First-principles data

| Crystal | Space group | Case | expt. | Functional | Remark | Result |
|---|---|---|---|---|---|---|
| AgSbS | Pnma | N substituting for S, 1 in 8 | - | HSE06 hybrid DFT | - | substitution energy 3.46 eV |
| USOCl2 | #160 | - | - | HSE06+D3(BJ) | doubtful: the cell and its end members may not have kept one structure | energy of mixing from UO2Cl2 and US2Cl2 in the R-3m structure 21.17 meV/atom |
| Ba2Cu2S3O | Fmmm | - | - | HSE12s | doubtful: the cell and its end members may not have kept one structure | energy of mixing from BaCuO2 and BaCuS2 in the P4/mmm structure 103.1 meV/atom |
| AlB2 | P6/mmm | Pd substituting for Al, 1 in 24 | - | DFT (PBEsol) | doubtful | substitution energy 0.50 eV |
| In2AuPd8 (001) | #12 | 18.1 Å thick film | - | r2SCAN meta-GGA | - | density of states within about 0.2 eV of the Fermi level 0.527 states/eV per atom |
| Ca4SrS5 | #12 | - | - | DFT (PBEsol) | - | formation energy -2.21 eV/atom |
| GaSb | #166 | neutral Sb vacancy defect, 28-atom simulation cell | - | r2SCAN meta-GGA | - | mean outward shift of the defect site's first shell of neighbours -0.079 Å; largest shift of a host atom 0.526 Å |
| HCrO2 | #9 | neutral O vacancy defect (site 2 of 2), 32-atom simulation cell | HCrO2 (phase not stated): optical gap = 3.0 eV (n-type inner layer of passive film on Cr, pH 8.5 buffer, photocurrent spectroscopy) | DD-r²SCANH | - | computed widest gap near the Fermi level 2.143 eV; computed gap between filled and empty levels 2.143 eV; net spin moment of the cell 0.000 μB; largest spin moment on one atom 3.339 μB |
| PdMnTe2 | #160 | - | - | r2SCAN meta-GGA | - | computed band gap 0.00 eV |
| Rh5PtCr2 | #123 | two widely spaced dopants | - | DFT-LDA | - | density of states within about 0.4 eV of the Fermi level 1.057 states/eV per atom; spin polarisation near the Fermi level 38.36 %; net spin moment of the cell 5.541 μB; largest spin moment on one atom 1.721 μB |
| Bi2Zn2Ca | #164 | - | - | DFT (PBEsol) | - | volume 26.7 Å³/atom |
| RhZrMg2 (100) | #139 | 4.3 Å thick film | - | HISS | doubtful: it includes the strain energy of another functional's geometry | surface energy 1.30 J/m2 |
| V2O5 | #14 | - | V2O5 (Pmmn): volume = 12.65 Å³/atom (diffraction) | SevenNet-l3i5+D3(BJ) (machine-learned potential) | - | volume 15.0 Å³/atom |
| Pt4BaSi4 (100) | #87 | 4.2 Å thick film | - | DFT (PBEsol) | - | surface energy 1.27 J/m2 |
| HfW2Sn | P21/m | - | - | rVV10 | - | computed band gap 0.00 eV |
| SnPb6S7 | #71 | neutral Sn-on-Pb antisite defect (site 3 of 3), 28-atom simulation cell | - | DFT-LDA | - | computed gap between filled and empty levels 0.072 eV |
| antiperovskite SnSr3O | #221 | - | - | optPBE-vdW | - | bulk modulus 46 GPa |
| Sr2AuBiO6 | C2/m | Y substituting for Sr, 1 in 10 | - | r2SCAN meta-GGA | - | substitution energy -1.50 eV |
| half-Heusler TiNiGe | F-43m | (110) surface, 11.9 Å film | - | rVV10 | - | electron affinity 4.24 eV |
| Ga4InAs2Sb3 | #22 | substitutional Ge impurity at the Ga site (site 2 of 2), 1 in every 12 substituted | - | PET-MAD-S 1.6 (machine-learned potential) | - | substitution energy 0.99 eV |
| Mo2AsS2 | P-1 | - | - | r²SCAN+D3(BJ)-ATM | - | density of states within about 0.4 eV of the Fermi level 0.347 states/eV per atom |
| Sc4InBiN2 | P-6m2 | neutral Bi vacancy, 32-atom cell | - | DFT-LDA | - | density of states within about 0.4 eV of the Fermi level 0.535 states/eV per atom |
| V5Mo | C2/m | (110) surface, 11.0 Å film | - | optB86b-vdW | - | work function 4.08 eV |
| BiSn5Cu5Au | #1 | neutral Cu-on-Sn antisite defect (site 2 of 5), 24-atom simulation cell | - | r2SCAN meta-GGA | - | density of states within about 0.4 eV of the Fermi level 0.345 states/eV per atom |